Calculated properties

Crystal  Space group  System  Functional  Remark  Net magnetic moment [μB per atom]  experimental value
Ti4Mn3Pd  P4/mmm  +1.6% uniaxial strain along [110], other dimensions held  PBEsol  -  0.06  -
Ni6Mn3CrNb2  C2/m  in the unit cell of Nb2CrMn3Ru6  LDA  -  1.15  -
MnPd3Ni12  P4/mmm  -  PBEsol  -  0.74  -
VTiHf2O8  Imm2  -  HSE06  -  0.08  -
Ni5Ir  C2/m  +1.6% uniaxial deformation along [001], cell otherwise fixed  PBEsol  -  0.53  -
Fe2Co  P-3m1  -1.2% biaxial strain in the (0001) plane  r2SCAN  -  2.44  -
In2CuAg2Co  P3m1  -  PBEsol  -  0.13  -
SbRuO3  Pm-3m  -  BEEF-vdW  doubtful  0.22  -
Fe2Au2Sr3O5Se2  I4/mmm  -  PBEsol  -  0.55  -
Co2NiIr2Al5  P-1  C2/m order  PBEsol  -  0.09  -
GaMnCu2  Fm-3m  -  r2SCAN+SOC  -  0.98  -
Pd5Fe  P4/mmm  -  WC  -  0.71  -
CuMoO4-III  P-1  -2% biaxial strain in the (001) plane  r2SCAN  -  0.17  -
MnCuRbTe2  I-4m2  -1.2% [001] uniaxial strain  HSE12s  -  1.00  -
PdFe3Mn4  Fmmm  -  r2SCAN  -  2.64  -
Hg3MnSe4  P-43m  spins antiparallel between neighbouring (111) planes  HSE06  -  0.00  -
Ti3Se4  C2/m  -  PBEsol  doubtful  0.03  -
V5MnB8  C2  (100) in-plane biaxial strain of -0.5%  PBEsol  -  0.06  -
V3TiSSe7  Pm  in the unit cell of TiMo3SSe7  rev-vdW-DF2  -  0.24  -
Ni4PtCoFe6  Amm2  -  PBEsol  -  1.66  -
AlPd2Mn  I4/mmm  in the unit cell of MnPd2Ga  PBEsol  -  1.01  -
Fe4PbAs10O22  P-1  (001) biaxial strain, ε∥ = +1%, ε⊥ = 0  HISS  not the ground state  0.54  -
L12 Fe3Pt  Pm-3m  +1% biaxial strain in the (111) plane, other dimensions held  LDA  -  2.07  unstrained Fe0.75Pt0.25 (Pm-3m): saturation moment per atom 2.15 μB
CoIn4  Ibam  in the unit cell of Mg4Co  HSE12  doubtful  0.30  -